RhPt4Cu7 (P-3m1), Au_Cu (site 4 of 4), Au doping level: 3.57% / OFR2 / average DOS within approximately ±0.4 eV of the Fermi level 0.558 states/eV per atom
A15 V3Al, Ag_Al, sublattice concentration 1/8 / DFT-PBEsol / average DOS within approximately ±0.4 eV of the Fermi level 1.401 states/eV per atom / total magnetization of the cell 0.000 μB / largest local spin magnetic moment μ_spin 0.000 μB
Rh3PtAl4(110) slab (P4/mmm), slab thickness = 10.4 Å / DFT-HSE06 / average DOS within approximately ±0.2 eV of the Fermi level 0.259 states/eV per atom
Cs2V5O13 (I4mm), Vac_Cs[0], 40-atom cell, μ_i = μ_i(pure element) / r2SCAN+rVV10 (remark: doubtful: it includes the strain energy of another functional's geometry) / defect formation energy 4.6 eV
RbIO3 (Pmn21), P substituting for O (2-fold site), 1 in 24 / SOGGA11 (remark: doubtful: it includes the strain energy of another functional's geometry) / substitution energy E_sub 3.2 eV
Pt2Cu5Ge (Pbam), Pd_Pt, sublattice concentration 1/8 / DFT-r2SCAN / a 5.272 Å / b 10.51 Å / cell parameter along the c axis 3.719 Å / mean dopant–neighbour distance over the 12 closest atoms 2.636 Å / lattice volume change on a per-atom basis -0.103 %
PdIn (Pm-3m), Mo substituting for Pd, 1 in 16 / r2SCAN+SOC / substitution energy E_sub 2.1 eV
LaCoNiP2, film, in (100) orientation,, approx. thickness 8 Å, Gd instead of the outermost La / DFT-r2SCAN / average DOS within approximately ±0.2 eV of the Fermi level 0.498 states/eV per atom / spin polarisation near the Fermi level 3.32 % / largest local spin magnetic moment μ_spin 6.843 μB
ZrAuGe2 (P4/mmm), V_Zr[0], 32-atom cell, μ_i = μ_i(pure element) / DFT-PBEsol / defect formation energy 2.5 eV
WMo2Al8 (C2/m) / mBEEF / average DOS within approximately ±0.4 eV of the Fermi level 0.167 states/eV per atom
Mg5Zn3O8 (P2/m) / TASK / calculated largest eigenvalue gap in the neighborhood of the Fermi level 4.834 eV / calculated highest occupied to lowest unoccupied eigenvalue gap 4.834 eV
Cd5Hg2Se7 (P1), Hg_Se[0] (site 5 of 7), 28-atom supercell / DFT-HSE06 / calculated largest eigenvalue gap in the neighborhood of the Fermi level 0.566 eV / calculated highest occupied to lowest unoccupied eigenvalue gap 0.395 eV
Cu3S2Cl2 (I2_13) / DFT-r2SCAN / volumetric mass density 3.787 g/cm^3 / mean nearest-neighbor separation 2.211 Å / a 8.297 Å / mean bond length at the S site for 3-fold coordination 2.157 Å
Cs2AgFeCl6 (Fm-3m), neutral Ag interstitial, 40-atom cell / r2SCAN+rVV10 (remark: not the ground state) / calculated largest eigenvalue gap in the neighborhood of the Fermi level 0.285 eV / calculated highest occupied to lowest unoccupied eigenvalue gap 0.000 eV; vs lab value: undoped Cs2AgFeCl6 (Fm-3m): band gap = 1.55 eV
MgPt6Al (P4/mmm), Mg_Pt[0] (next to 4 Al and 8 Pt), 32-atom supercell / DFT-PBEsol / average DOS within approximately ±0.4 eV of the Fermi level 0.624 states/eV per atom
ScRhZn4 (F-43m), Ti substituting for Sc, 1 in 4 / PBEsol+SOC / total magnetization of the cell 0.999 μB / largest local spin magnetic moment μ_spin 0.790 μB / max. abs. orbital moment on a single atom 0.011 μB
Na3InCl6 (R3), Hg_Na (site 3 of 3), sublattice concentration 1/9 / DFT-r2SCAN / calculated highest occupied to lowest unoccupied eigenvalue gap 0.370 eV
Y2RuFeSi2 (P-4m2), Ge_Si, sublattice concentration 1/8 / DFT-r2SCAN / average DOS within approximately ±0.4 eV of the Fermi level 0.702 states/eV per atom
La4N2Se3 (C2/c) / DFT-HSE06 / calculated largest eigenvalue gap in the neighborhood of the Fermi level 2.429 eV / calculated highest occupied to lowest unoccupied eigenvalue gap 2.429 eV
Ti2Pt2Pd(100) slab (P4/mbm), slab thickness = 3.6 Å / rMS-RPBEl (remark: doubtful: it includes the strain energy of another functional's geometry) / E_surf 1.9 J/m²
MoVC2, film, in (10-10) orientation,, approx. thickness 10 Å, Ge instead of the outermost C / DFT-PBEsol / mean nearest-neighbor separation 2.119 Å / vertical height h between the lowest and highest atoms 10.65 Å / distance from a substituted site to the nearest host atom in the film 2.629 Å
GaAl3As4 (P3m1), V_As[0] (site 4 of 8), 64-atom cell, μ_i = μ_i(pure element) / DFT-r2SCAN / defect formation energy 4.2 eV
ScMnRh2 (P4/mmm), Ag_Rh, sublattice concentration 1/16 / DFT-r2SCAN / a 4.392 Å / cell parameter along the c axis 3.182 Å / mean dopant–neighbour distance over the 8 closest atoms 2.776 Å / lattice volume change on a per-atom basis 1.139 %
TiWCN (P3), Nb_Ti (site 3 of 3), sublattice concentration 1/9 / DFT-PBEsol / substitution energy E_sub 0.2 eV